Calculated properties

formula	space group	functional	V/N [Å³ per atom]	experimental value
Cu1 Sb1 V1	I4/mmm	r2SCAN	16.8	-
C4 Hg1 N4 Rb2	Fd$\bar{3}$m	r2SCAN+rVV10	25.6	C4 Hg1 N4 Rb2 (R-3c): volume 24.89 Å³/atom (diffraction)
As1 Ca1 Rh1	I4/mmm	r2SCAN	19.6	-
Ga1 Mg1 Mn1 O4	P4$_1$22	r2SCAN+U	10.3	-